First-principles data

ZnAl2O4 spinel [Fd-3m] | PBEsol | modulus of rigidity (Hill average): 103.1 GPa | polycrystalline Young's modulus (Hill): 264.5 GPa | C11: 291.5 GPa | C12: 159.2 GPa | C44: 138.8 GPa [observed: shear modulus 95.1 GPa (gahnite, Voigt-Reuss-Hill average, Brillouin scattering), Young's modulus 230 GPa (ceramic), C11 295 GPa (spinel, single crystal, 298 K, Brillouin scattering), C12 163 GPa (spinel, single crystal, 298 K, Brillouin scattering), C44 139 GPa (spinel, single crystal, 298 K, Brillouin scattering)]
KCdBi [P4/nmm] | PBEsol | modulus of rigidity (Hill average): 10.73 GPa | polycrystalline Young's modulus (Hill): 27.70 GPa | C11: 44.38 GPa | C12: 13.93 GPa | C13: 13.11 GPa | C33: 32.00 GPa
RuMoCSi [P3m1] | MACE-MPA-0 (machine-learned potential) | modulus of rigidity (Hill average): 84.50 GPa | polycrystalline Young's modulus (Hill): 224.1 GPa | C11: 342.5 GPa | C12: 149.5 GPa | C13: 146.6 GPa | C33: 359.3 GPa
WMoCSi [No. 25] | PET-OMat-S (machine-learned potential) | modulus of rigidity (Hill average): 97.98 GPa | polycrystalline Young's modulus (Hill): 258.9 GPa | Poisson's ratio (Voigt–Reuss–Hill average): 0.321 | aggregate compressional wave velocity V_P: 6.071 km s⁻¹ | polycrystalline transverse sound velocity: 3.115 km s⁻¹ | Debye temperature from elastic constants: 440.1 K
Ti₂NbCN₂ [No. 139] | PET-OMat-S (machine-learned potential) | modulus of rigidity (Hill average): 153.6 GPa | polycrystalline Young's modulus (Hill): 387.6 GPa | C11: 474.2 GPa | C12: 200.5 GPa | C13: 137.8 GPa | C33: 541.4 GPa
NaZnAs [No. 129] | PET-OMAD-S (machine-learned potential) | modulus of rigidity (Hill average): 22.62 GPa | polycrystalline Young's modulus (Hill): 57.05 GPa | C11: 89.65 GPa | C12: 17.94 GPa | C13: 20.42 GPa | C33: 64.75 GPa
TaNbMo [No. 156] | PET-OMat-S (machine-learned potential) | modulus of rigidity (Hill average): 51.15 GPa | polycrystalline Young's modulus (Hill): 141.5 GPa | C11: 272.2 GPa | C12: 174.5 GPa | C13: 172.7 GPa | C33: 238.9 GPa
YVO4 [I41/amd] | PET-OMAD-S (machine-learned potential) | modulus of rigidity (Hill average): 49.56 GPa | polycrystalline Young's modulus (Hill): 132.3 GPa | C11: 238.7 GPa | C12: 49.78 GPa | C13: 83.84 GPa | C33: 306.4 GPa [observed: Young's modulus 133 GPa, C11 244.5 GPa (zircon, 300 K, ultrasonic), C12 48.9 GPa, C13 81.2 GPa, C33 313.7 GPa (zircon, 300 K, ultrasonic)]
YRh₃C [No. 221] | PBEsol | modulus of rigidity (Hill average): 88.37 GPa | polycrystalline Young's modulus (Hill): 234.0 GPa | C11: 349.0 GPa | C12: 158.0 GPa | C44: 83.91 GPa | Poisson's ratio (Voigt–Reuss–Hill average): 0.324
NiCuAl₂ [No. 123] | PET-OMat-S (machine-learned potential) | modulus of rigidity (Hill average): 56.41 GPa | polycrystalline Young's modulus (Hill): 149.0 GPa | C11: 248.3 GPa | C12: 45.68 GPa | C13: 123.7 GPa | C33: 166.4 GPa
rutile SnO₂ [No. 136], under 4 GPa | PBEsol | modulus of rigidity (Hill average): 85.86 GPa | polycrystalline Young's modulus (Hill): 226.8 GPa | C11: 243.1 GPa | C12: 190.3 GPa | C13: 160.5 GPa [observed: SnO2 (P42/mnm) at ambient pressure: Young's modulus 262 GPa (single crystal, Voigt-Reuss-Hill average of ultrasonic elastic constants), C11 261.7 GPa (single crystal), C12 177 GPa (single crystal, ultrasonic pulse superposition); SnO2 (cassiterite (rutile structure), P42/mnm) at ambient pressure: C13 155.5 GPa (298 K); SnO2 (rutile, P42/mnm) at ambient pressure: shear modulus 101.8 GPa]
zinc-blende AlP [No. 216], shear strain of +1.2% between the [110] and [001] directions | PBEsol | modulus of rigidity (Hill average): 46.04 GPa | polycrystalline Young's modulus (Hill): 117.4 GPa | strain-induced change in total energy: 0.553 meV/atom | shearing stress: 0.721 GPa | Poisson's ratio (Voigt–Reuss–Hill average): 0.274
FeSeS [No. 10], 1/1 superlattice | PET-OMat-S (machine-learned potential) | modulus of rigidity (Hill average): 101.3 GPa | polycrystalline Young's modulus (Hill): 239.7 GPa | highest Γ-point phonon frequency of the simulation cell: 380.1 1/cm | Poisson's ratio (Voigt–Reuss–Hill average): 0.182 | aggregate compressional wave velocity V_P: 6.553 km s⁻¹ | polycrystalline transverse sound velocity: 4.084 km s⁻¹
La₄SbP₃ [No. 221] | PBEsol | modulus of rigidity (Hill average): 41.11 GPa | polycrystalline Young's modulus (Hill): 103.3 GPa | highest Γ-point phonon frequency of the simulation cell: 192.0 1/cm | mixing energy relative to LaP and LaSb in the Fm3̄m structure: 74.16 meV/atom | Poisson's ratio (Voigt–Reuss–Hill average): 0.257 | aggregate compressional wave velocity V_P: 4.730 km s⁻¹
defect chalcopyrite HgAl₂Te₄ | PET-OMAD-S (machine-learned potential) | modulus of rigidity (Hill average): 17.55 GPa | polycrystalline Young's modulus (Hill): 43.75 GPa | C11: 42.00 GPa | C12: 17.55 GPa | C13: 23.72 GPa | C33: 47.23 GPa
LaYS₂ [No. 123] | PET-OMAD-S (machine-learned potential) | modulus of rigidity (Hill average): 33.54 GPa | polycrystalline Young's modulus (Hill): 90.08 GPa | highest Γ-point phonon frequency of the simulation cell: 289.8 1/cm | mixing energy relative to LaS and YS in the Fm3̄m structure: 40.39 meV/atom | Poisson's ratio (Voigt–Reuss–Hill average): 0.343 | aggregate compressional wave velocity V_P: 5.110 km s⁻¹
2H delafossite CuAlO₂ | PBEsol | modulus of rigidity (Hill average): 83.10 GPa | polycrystalline Young's modulus (Hill): 216.7 GPa | C11: 302.5 GPa | C12: 77.67 GPa | C13: 96.66 GPa
LaIrSi₃ [No. 107] | PET-OMAD-S (machine-learned potential) | modulus of rigidity (Hill average): 54.01 GPa | polycrystalline Young's modulus (Hill): 141.3 GPa | C11: 171.3 GPa | C12: 96.71 GPa | C13: 89.33 GPa | C33: 216.9 GPa
Li₃Au [No. 225] | PET-OMAD-S (machine-learned potential) | modulus of rigidity (Hill average): 12.13 GPa | polycrystalline Young's modulus (Hill): 32.80 GPa | C11: 40.55 GPa | C12: 35.14 GPa | C44: 28.75 GPa | Poisson's ratio (Voigt–Reuss–Hill average): 0.352
InB₃P₄ [No. 215] | PBEsol | modulus of rigidity (Hill average): 79.81 GPa | polycrystalline Young's modulus (Hill): 197.5 GPa | highest Γ-point phonon frequency of the simulation cell: 653.7 1/cm | mixing energy relative to InP and BP in the F4̄3m structure: 414.5 meV/atom | Poisson's ratio (Voigt–Reuss–Hill average): 0.237 | Vickers hardness predicted by an empirical model: 12.05 GPa
MgCdSe2 [P3m1] | PET-OMAD-S (machine-learned potential) | modulus of rigidity (Hill average): 12.81 GPa | polycrystalline Young's modulus (Hill): 35.25 GPa | C11: 65.33 GPa | C12: 41.86 GPa | C13: 34.58 GPa | C33: 73.48 GPa
TiAl₂B₆ [No. 166] | PET-OMAD-S (machine-learned potential) | modulus of rigidity (Hill average): 157.7 GPa | polycrystalline Young's modulus (Hill): 381.5 GPa | highest Γ-point phonon frequency of the simulation cell: 974.1 1/cm | mixing energy relative to TiB₂ and AlB₂ in the P6/mmm structure: 18.43 meV/atom | Poisson's ratio (Voigt–Reuss–Hill average): 0.209 | aggregate compressional wave velocity V_P: 10.85 km s⁻¹
TiNbMo2 [Fm-3m] | MACE-MPA-0 (machine-learned potential) | modulus of rigidity (Hill average): 36.36 GPa | polycrystalline Young's modulus (Hill): 102.3 GPa | C11: 317.0 GPa | C12: 114.7 GPa | C44: 15.26 GPa | Poisson's ratio (Voigt–Reuss–Hill average): 0.406
K2ClF [P4/mmm] | PBEsol | modulus of rigidity (Hill average): 12.42 GPa | polycrystalline Young's modulus (Hill): 31.53 GPa | highest Γ-point phonon frequency of the simulation cell: 222.6 1/cm | Poisson's ratio (Voigt–Reuss–Hill average): 0.269 | aggregate compressional wave velocity V_P: 4.262 km s⁻¹ | polycrystalline transverse sound velocity: 2.394 km s⁻¹
Mg₄SnSi [No. 123] | PBE | modulus of rigidity (Hill average): 32.46 GPa | polycrystalline Young's modulus (Hill): 79.22 GPa | mixing energy relative to Mg₂Si and Mg₂Sn in the Fm3̄m structure: 20.05 meV/atom | Poisson's ratio (Voigt–Reuss–Hill average): 0.220 | aggregate compressional wave velocity V_P: 5.639 km s⁻¹ | polycrystalline transverse sound velocity: 3.377 km s⁻¹
RuNiSi₂ [No. 123] | PET-OMat-S (machine-learned potential) | modulus of rigidity (Hill average): 65.86 GPa | polycrystalline Young's modulus (Hill): 178.7 GPa | C11: 298.6 GPa | C12: 141.9 GPa | C13: 173.9 GPa | C33: 302.3 GPa
RbAg₃Br₄ [No. 221] | PBEsol | modulus of rigidity (Hill average): 10.16 GPa | polycrystalline Young's modulus (Hill): 27.82 GPa | highest Γ-point phonon frequency of the simulation cell: 212.8 1/cm | Poisson's ratio (Voigt–Reuss–Hill average): 0.369 | aggregate compressional wave velocity V_P: 2.932 km s⁻¹ | polycrystalline transverse sound velocity: 1.335 km s⁻¹
Cs₂AgBiBr₆ [No. 225] | r²SCAN | modulus of rigidity (Hill average): 9.63 GPa | polycrystalline Young's modulus (Hill): 25.59 GPa | C11: 41.76 GPa | C12: 16.53 GPa | C44: 8.02 GPa [observed: Young's modulus 22.6 GPa, C11 44.52 GPa (single crystal, inelastic X-ray scattering), C12 17.6 GPa (by inelastic x-ray scattering, on a single crystal), C44 10.1 GPa (single crystal, 293 K, Brillouin light scattering)]
InAl₂As₂Sb [No. 119] | PET-OMAD-S+D3(BJ) (machine-learned potential) | modulus of rigidity (Hill average): 28.78 GPa | polycrystalline Young's modulus (Hill): 74.67 GPa | C11: 107.3 GPa | C12: 27.29 GPa | C13: 49.25 GPa | C33: 87.02 GPa
LiGa [Fd-3m] | PBEsol | modulus of rigidity (Hill average): 32.09 GPa | polycrystalline Young's modulus (Hill): 78.74 GPa | C11: 69.52 GPa | C12: 37.29 GPa | C44: 50.75 GPa | Poisson's ratio (Voigt–Reuss–Hill average): 0.227
InN, under 10 GPa | PBEsol | modulus of rigidity (Hill average): 48.90 GPa | polycrystalline Young's modulus (Hill): 134.5 GPa | C11: 252.6 GPa | C12: 156.9 GPa | C13: 136.8 GPa | C33: 257.0 GPa [observed: InN (P63mc): C11 225 GPa (film, grazing-incidence inelastic x-ray scattering), C13 108 GPa (film, grazing-incidence inelastic x-ray scattering), C33 265 GPa (film, grazing-incidence inelastic x-ray scattering); InN (wurtzite, P63mc) at ambient pressure: C12 104 GPa (300 K)]
BeZnSeTe [No. 160] | PBEsol | modulus of rigidity (Hill average): 34.12 GPa | polycrystalline Young's modulus (Hill): 86.59 GPa | C11: 113.3 GPa | C12: 39.09 GPa | C13: 32.92 GPa